Simulation summary

Task: estimate the PBE+D3(BJ) result for Cd2SSe (space group R3m).
Answer: mean atomic volume 26.6 Å³/atom

Q: What does PET-OMAD-S (machine-learned potential) give for LiZnAuSn (space group F-43m) (at 6 GPa)?
A: The mean atomic volume is 15.9 Å³/atom.

Q: What does GGA-PBE give for InAl3N4 (space group P3m1)?
A: The mean atomic volume is 11.9 Å³/atom.

Q: What does PET-OMAD-S+D3(BJ) (machine-learned potential) give for FeOCl-type TiNBr?
A: The mean atomic volume is 17.0 Å³/atom.
Measurements on TiNBr (Pmmn) find a volume of 18.26 Å³/atom (diffraction).